[HSE] HfTiMoCu (space group P4mm), (110) surface, 6.9 Å film: theoretical band-gap energy = 0.00 eV
[MS-B86bl] Hf2Ge (101) surface (space group I4/mcm), 4.1 Å thick: theoretical band-gap energy = 0.00 eV; vs measured: bulk Hf2Ge (I4/mcm): band gap 0 eV (metallic, no gap)
[r²SCAN] AgLaBaS3 (010) surface (space group P21/m), 6.4 Å thick: theoretical band-gap energy = 1.80 eV
[HSE] BaSrPt (space group P3m1), (11-20) surface, 8.8 Å film: theoretical band-gap energy = 0.00 eV
[HISS] NiAg2Sr2O2Se2 (100) surface (space group I4/mmm), 4.0 Å thick: theoretical band-gap energy = 0.00 eV
[r2SCANh] cesium hexafluorobromate(V) (space group R-3m): theoretical band-gap energy = 5.19 eV
[HSE] In2GeSTe2 (11-20) surface (space group P3m1), 8.3 Å thick: theoretical band-gap energy = 0.00 eV
[GGA-PBEsol] GaScN2 (010) surface (space group Cm), 6.7 Å thick: theoretical band-gap energy = 1.73 eV
[HSE] HgAg2SeI2 (space group Cmc21): theoretical band-gap energy = 2.24 eV
[HSE] TiHf2N (010) surface (space group Immm), 8.1 Å thick: theoretical band-gap energy = 0.00 eV
[r²SCAN] Ni2La3Ge2 (010) surface (space group Immm), 8.6 Å thick: theoretical band-gap energy = 0.00 eV
[optB86b-vdW] Al2MnCr (110) surface (space group P4mm), 8.2 Å thick: theoretical band-gap energy = 0.00 eV
[HSE] Cu2IrMg3 (10-10) surface (space group P-3m1), 7.6 Å thick: theoretical band-gap energy = 0.00 eV
[HSE03] Pb2AlHf5 (101) surface (space group I4/mcm), 9.8 Å thick: theoretical band-gap energy = 0.00 eV
[HSE] ZrYSe3 (010) surface (space group P21/m), 3.8 Å thick: theoretical band-gap energy = 0.72 eV
[HISS] Pd13Rh2 (010) surface (space group P-1), 11.6 Å thick: theoretical band-gap energy = 0.00 eV
[HSE] Ca3Al2O6 (space group I4/mmm), (101) surface, 10.8 Å film: theoretical band-gap energy = 4.12 eV
[HSE] V3Rh7 (space group C2/m), (110) surface, 14.5 Å film: theoretical band-gap energy = 0.00 eV
[HSE06+D3] platinum disulphide (space group R-3m), 2D slab, thickness of 3 layers: theoretical band-gap energy = 1.81 eV; vs measured: PtS2 (1T layered, P-3m1): band gap 1.03 eV (few layers, film, 3.8 nm, 77 K, STS)
[r2SCAN+SOC] WB4 (space group P63/mmc): theoretical band-gap energy = 0.00 eV
[GGA-PBEsol] RhFe5, thin film exposing the (100) face, ~13 Å thick, outermost Fe replaced by Ni: theoretical band-gap energy = 0.00 eV
[HSE] Ga2ZnTi5 (100) surface (space group I4/mmm), 4.0 Å thick: theoretical band-gap energy = 0.00 eV
[HSE] Al2Ni2Co (001) surface (space group I4/mmm), 21.5 Å thick: theoretical band-gap energy = 0.00 eV
[SCAN] HBiSe2O6 (space group Cc), 2D slab, thickness of 2 layers: theoretical band-gap energy = 3.80 eV